Simulation summary

[HSE06@PBE] marcasite-type RuAs₂ (space group Pnnm, #58), +3% biaxial strain in the (001) plane (remark: doubtful: the k-points may have missed a band edge, or a crossing of bands): calculated E_gap = 1.06 eV; vs expt.: unstrained RuAs2 (Pnnm): band gap = 0.69 eV (powder, temperature-dependent resistivity)
[DFT (PBEsol)] In₃GaO₆ (space group R3, #146), +1.5% biaxial strain in the (0001) plane: atomic volume = 12.0 Å^3/atom
[MACE-MPA-0 (machine-learned potential)] La₂ScTiO₆ (space group P4/mmm, #123): lowest q = 0 optical phonon frequency ν_opt (minus sign if imaginary) = -114.0 cm-1
[DFT (PBEsol)] Ga3AlO6 (space group Cm), -0.75% uniaxial strain along [001] (remark: doubtful): harmonic average of the effective mass of holes over crystal directions = 3.528 m₀
[DFT-LDA] BaO (space group P4/nmm, #129): conduction-band effective mass = 0.41 m₀; vs expt.: BaO (phase not stated): electron mass = 0.59 m_e (600 K, Hall mobility)
[SevenNet-l3i5+D3(BJ) (machine-learned potential)] CsCl-type RbBr: atomic volume = 34.8 Å^3/atom; vs expt.: RbBr (Fm-3m): volume = 40.65 Å³/atom (diffraction)
[DFT (PBE)] Hg2Zn3S4Se (space group Imm2): atomic volume = 23.5 Å^3/atom
[DFT (PBEsol)] Cs₂HgS₂ (space group Pbam, #55), -1.2% biaxial strain in the (010) plane: harmonic average of the effective mass of holes over crystal directions = 2.672 m₀, strain energy = 0.902 meV per atom, ⟨σ∥⟩ (tension positive) = -0.310 GPa
[DFT (PBEsol)] CoCu2Al (space group Immm), +0.75% biaxial strain in the (001) plane: cell length a = 2.806 Å, unit-cell edge length b = 4.022 Å, c lattice constant = 8.259 Å, crystal density = 7.591 g/cc, avg. NN distance rNN = 2.452 Å, d_min(Cu–first shell) = 2.452 Å
[DFT (PBEsol)] TaNbO₅ (space group Pmc2₁, #26), -3% uniaxial strain along [100]: longest O bond length in the first coordination shell = 2.129 Å, ⟨ε⊥⟩ = 0.596 %
[DFT-LDA] ZrTiN2 (space group P3m1): atomic volume = 10.4 Å^3/atom
[PET-OMat-S (machine-learned potential)] YHfC₄ (space group Pmmm, #47), -0.5% biaxial strain in the (001) plane: strain energy = 0.910 meV per atom, ⟨σ∥⟩ (tension positive) = -2.831 GPa
[DFT (PBE)] In₃Li₅O₄ (space group C2/m, #12): near-Fermi-level density of states (DOS, window half-width ≈ 0.4 eV) = 0.189 states/eV per atom
[SevenNet-l3i5 (machine-learned potential)] CdMnO₂ (space group R3̄m, #166): lowest q = 0 optical phonon frequency ν_opt (minus sign if imaginary) = 108.9 cm-1
[CHGNet 0.3.0 (machine-learned potential)] Mo₆O (space group P3̄1m, #162): lowest q = 0 optical phonon frequency ν_opt (minus sign if imaginary) = -115.1 cm-1
[DFT (PBEsol)] CP₂ (space group Pa3̄, #205): E_f = 1.25 eV/atom